First-principles data

Crystal  Space group  System  Method  Remark  Result  experiment
Cd2Sc  Cmcm, No. 63  -  r2SCAN  -  ΔEf -0.14 eV atom⁻¹  -
AlVO3  R-3  -  HSE06 (on a learned potential's structures, which DFT didn't relax again where its forces were small, with any size correction from that potential's own relaxations, and in HSE06's lattice)  here with no correction for the supercell's size  HSE06 diffusion barrier for interstitial copper along the most favourable path 1.681 eV  -
Ni2Ga2Ge  P-3m1  compare: mixture  BEEF-vdW  -  BEEF-vdW formation energy -0.269 eV atom⁻¹; formation energy uncertainty from the BEEF-vdW ensemble 0.103 eV atom⁻¹; ensemble spread of the energy of decomposition into competing phases 20 meV atom⁻¹; ensemble fraction with E < E(competing-phase mixture) 1 %  -
sillenite Bi12GeO20  -  -  HSEsol  -  volume 15.5 Å³/atom  volume = 15.82 Å³/atom (diffraction)
Tl2CdGeTe4  I-42m  -  HSE06+D3  -  calculated energy band gap 0.35 eV  -
Sn16Zn15FeSb16As16  P1, No. 1  element: Fe  r2SCAN+rVV10, contact part  -  Fermi contact hyperfine field at Fe 4.4 T  -
Ni4GaGe  Cmcm  -  r2SCAN  -  crystal density 8.68 g/cm³; formation energy with respect to competing phases 67 meV atom⁻¹; cohesive energy 4.46 eV atom⁻¹; density of states at the Fermi energy 0.43 per eV per atom  -
Cd3HgS4  P-43m, No. 215  B_i center  a hydrogen-like model (on r2SCAN+rVV10's band mass)  a hydrogen-like estimate  donor level below the CBM 0.01 eV  -
ZnAlON  Pna21  -  r2SCAN  -  ΔEf -1.70 eV atom⁻¹  -
I3Br  P-1, No. 2  -  HSE06  -  calculated energy band gap 2.14 eV  -
Ti8Rh7Al15  Imm2  -  r2SCAN  -  compression modulus 159 GPa  -
VSnO4  I41md, No. 109  -  r2SCAN+U+rVV10  -  volume 10.9 Å³/atom  -